{"formula": "rhombohedral AgCd3Ba2", "sg": "R-3m", "case": "cell parameters taken from Ba2Mg3Ag", "xc": "HSE", "calculated band gap [eV]": 0.00}
{"formula": "rhombohedral cesium hexafluoroosmate(V)", "sg": "R-3m", "case": "cell parameters taken from FrOsF6", "xc": "GGA-PBEsol", "calculated band gap [eV]": 1.28}
{"formula": "Sc2InAl2N5", "sg": "R3m", "xc": "evGW@r²SCAN", "calculated band gap [eV]": 2.37}
{"formula": "MgZn3S4", "sg": "P-43m", "xc": "DD-r²SCANH", "calculated band gap [eV]": 4.13, "measured": "Zn0.75Mg0.25S (alloy, P63mc): band gap 3.95 eV (film, 300 K, optical transmission)"}
{"formula": "tetragonal MoZrN", "sg": "P4/nmm", "case": "pressure: 8 GPa", "xc": "HSE", "calculated band gap [eV]": 0.00}
{"formula": "rhombohedral LaF2Cl", "sg": "R-3m", "xc": "DD-RSH-CAM", "calculated band gap [eV]": 9.44}
{"formula": "tetragonal barium tungstate", "case": "-2% (001) biaxial strain", "xc": "GGA-PBEsol", "calculated band gap [eV]": 4.73}
{"formula": "cubic Fe4TiHf", "sg": "F-43m", "xc": "GAM", "remark": "doubtful", "calculated band gap [eV]": 0.00}
{"formula": "trigonal Cd2RbCsP2", "sg": "P-3m1", "case": "cell parameters taken from CsKCd2P2", "xc": "WC", "calculated band gap [eV]": 0.29}
{"formula": "PdPt2Sb2", "sg": "R-3m", "xc": "r²SCAN", "calculated band gap [eV]": 0.00}
{"formula": "Ag4C2SO5", "sg": "Pm", "xc": "r²SCAN+D4", "calculated band gap [eV]": 0.85}
{"formula": "cubic Ag5Sr", "sg": "F-43m", "xc": "vdW-DF", "calculated band gap [eV]": 0.00}